Simulation summary

BaZn2As2 (Fddd) by r2SCAN+rVV10 shifted to the HSE06 gap -> refractive index at 589 nm (along a) 4.49, refractive index at 589 nm (along b) 4.26, refractive index at 589 nm (along c) 4.73
Ba7Sr4Ca (C2/m) by r2SCAN meta-GGA -> nearest neighbours (Ba–Ca) 4.21 Å, nearest neighbours (Ba–Sr) 4.22 Å
hexagonal HfZrAs (P-62m, #189) by r2SCAN meta-GGA -> field gradient Vzz (Hf) -2.31 ×10²¹ V/m², field gradient's asymmetry (Hf) 0.34, quadrupole coupling size (Hf) 188 MHz, highest NQR line (Hf) 39.8 MHz, field gradient Vzz (Zr) -5.14 ×10²¹ V/m², field gradient's asymmetry (Zr) 0.44
monoclinic K3CeBr6 (P21/c, #14) by r2SCAN+U -> electrons per atom (filled shells, K 3p) 6.0, band centre from the valence band top (filled shells, K 3p) -13.19 eV, electrons per atom (filled shells, Ce 5d) 1.6, electrons per atom (filled shells, Ce 4f) 1.2, band centre from the valence band top (filled shells, Ce 4f) -0.18 eV, electrons per atom (filled shells, Br 4p) 5.6
cubic Ba2GdNpO6 (Fm-3m, #225), 155Gd Mössbauer spectrum by r2SCAN meta-GGA -> isomer shift against a source in SmPd3 (Gd) 0.42 mm/s, quadrupole coupling (Gd) 0.93 mm/s, field gradient Vzz (Gd) 2.11 ×10²¹ V/m², field gradient's asymmetry (Gd) 0.00
Rb2RhO4 (C2/m) by r2SCAN meta-GGA -> mean spins with what they induce (Rh) 1 μB
triclinic C3H10Cl5Hg2N (P-1, #2) by r2SCAN+rVV10 -> calculated least direct gap 3.33 eV, calculated band gap with spin-orbit coupling 3.22 eV
orthorhombic Mg3Zr2Ti2 (Cmmm, #65) by r2SCAN meta-GGA -> interband ε2 (3 eV) 12, interband ε2 (5 eV) 3.7
smithite AgAsS2 by r2SCAN meta-GGA -> mean Bader charge (Ag) 0.47 e, mean Bader charge (As) 0.88 e, mean Bader charge (S) -0.67 e
cubic Ho2O3 by r2SCAN meta-GGA -> shear modulus 70.0 GPa, Young's modulus 183 GPa, Poisson ratio 0.31, density 8.61 g/cm³, hydrostatic bulk modulus 159 GPa, universal anisotropy index 0.12 [lab value: shear modulus = 65.64 GPa (Mn2O3 type, polycrystal, 298 K, resonance), Young's modulus = 175 GPa, Poisson's ratio = 0.29 (polycrystal, sonic resonance), density = 8.36 g/cm³ (cubic), bulk modulus = 134 GPa (293 K)]
monoclinic SrGeO3 (C2/c, #15) by r2SCAN + SOC -> valence spin splitting 0.00 meV, valence spin splitting coefficient α 0.00 eV Å, conduction spin splitting 0.00 meV, conduction spin splitting coefficient α 0.00 eV Å
AgSbO3 (Fd-3m) by r2SCAN shifted to the HSE06 gap -> direct absorption at 589 nm 0.00 per μm, efficiency of an ideal solar cell 0.5 μm thick by direct absorption 6.6 %
monoclinic K3NdV2O8 (P21/m, #11) by r2SCAN meta-GGA -> hole mass (at 5° from a) 9.5 m_e, hole mass (along b) 11 m_e, hole mass (at 5° from the normal to the ab plane) 20 m_e
tetragonal Sr2TiRuO6 (P4/mmm, #123) by r2SCAN meta-GGA -> Curie Weiss temperature 407 K [lab value: SrRu0.5Ti0.5O3 (alloy): Curie-Weiss temperature = 138.6 K (polycrystal, Curie-Weiss fit)]
LuBiV2O8 (I-4m2) by r2SCAN meta-GGA -> mean Bader basin volume (Lu) 11.8 Å³, mean Bader basin volume (Bi) 15.6 Å³, mean Bader basin volume (V) 7.5 Å³, mean Bader basin volume (O) 15.0 Å³
monoclinic KBiGeS4 (P21/c, #14) by r2SCAN+rVV10 -> mean Bader charge (K) 0.85 e, mean Bader charge (Bi) 1.42 e, mean Bader charge (Ge) 1.41 e, mean Bader charge (S) -0.92 e
BaSr4Te5 (I4/mmm) by r2SCAN+rVV10 -> bulk modulus 36 GPa
TiSb2 (I4/mcm) by r2SCAN meta-GGA -> states at the Fermi level 0.18 per eV per atom
orthorhombic Cs2CaCuBr5 (Cmc21, #36) by r2SCAN+rVV10 -> electron density of states mass 0.38 m_e, effective density of conduction states at 300 K 6e+18 per cm³, distance to the next conduction band 0.37 eV, hole mass 3.3 m_e, hole density of states mass 5.6 m_e, effective density of valence states at 300 K 3.4e+20 per cm³
orthorhombic La4PdPt3 (Pmm2, #25) by r2SCAN meta-GGA -> mean interband ε2 from 800 to 2500 nm 16
SrFeAl4 (Pmma) by r2SCAN meta-GGA -> elastic constant (C11) 138 GPa, elastic constant (C12) 52.0 GPa, elastic constant (C13) 15.7 GPa, elastic constant (C22) 115 GPa, elastic constant (C23) 36.5 GPa, elastic constant (C33) 79.1 GPa
orthorhombic Sr2Zn3In (Fmmm, #69) by r2SCAN meta-GGA -> unscreened plasma energy of free electrons 4.43 eV, least unscreened plasma energy over polarisations 3.51 eV, lowest plasmon 2.86 eV, width of clear window above plasmon 0.00 eV, plasmonic quality −ε1/ε2 at 633 nm 1.9, sunlight absorbed by an opaque piece 31 %
orthorhombic Ca3Ir2Ge2 (Pbcm, #57) by r2SCAN meta-GGA -> electrons per atom (filled shells, Ir 5d) 8.4, band centre from the Fermi level (filled shells, Ir 5d) -2.43 eV, electrons per atom (filled shells, Ge 4s) 1.6, band centre from the Fermi level (filled shells, Ge 4s) -8.88 eV, electrons per atom (filled shells, Ge 4p) 3.5, band centre from the Fermi level (filled shells, Ge 4p) -2.84 eV
rhombohedral Tl3AsPo3 (R3m, #160) by r2SCAN+rVV10 -> sunlight absorbed by an opaque piece 54 %, daylight through a 10 nm film 23 %, width of hyperbolic range 0.00 eV, mean interband ε2 from 800 to 2500 nm 8.8
NaEuPO4 (Cmcm) by r2SCAN shifted to the HSE06 gap -> refractive index at long wavelengths 1.68, electronic permittivity 2.82, refractive index at 589 nm 1.73, birefringence at long wavelengths 0.094, birefringence at 589 nm 0.155, onset of direct absorption at 1 per μm 2.87 eV
monoclinic Sr2Mg3H10 (C2/m, #12) by r2SCAN meta-GGA -> electron mass (along b) 0.45 m_e, electron mass (at 6° from c) 0.74 m_e, electron mass (at 6° from the normal to the bc plane) 1.9 m_e
SrCa6Mg5 (Cmmm) by r2SCAN meta-GGA -> permittivity at 633 nm (ε1) -8.2, permittivity at 633 nm (ε2) 6.5
monoclinic C14H12Br2CoO6 (C2/c, #15) by r2SCAN+rVV10 -> other spins edge below the valence band top 0.41 eV, other spins edge above the conduction band bottom 0.02 eV
monoclinic BaHfCl6 (C2/c, #15) by r2SCAN+rVV10 -> quadrupole coupling size (Hf) 724 MHz, highest NQR line (Hf) 154 MHz
Sr2Pd3CuGa4 (P-4m2) by r2SCAN meta-GGA -> electrons per atom (filled shells, Pd 4d) 9.4, band centre from the Fermi level (filled shells, Pd 4d) -3.39 eV, electrons per atom (filled shells, Cu 3d) 9.7, band centre from the Fermi level (filled shells, Cu 3d) -3.15 eV, electrons per atom (filled shells, Ga 4s) 1.4, band centre from the Fermi level (filled shells, Ga 4s) -6.36 eV
Mg2NiCu4Zn (P4/mmm) by r2SCAN meta-GGA -> absorption of a small sphere in water (400 to 700 nm) 22 μm²/μm³, absorption of a small sphere in water (700 to 1350 nm) 3.3 μm²/μm³
tetragonal BaIn2Bi (P4/mmm, #123) by r2SCAN+rVV10 -> states at Fermi level with spin-orbit coupling 0.50 per eV per atom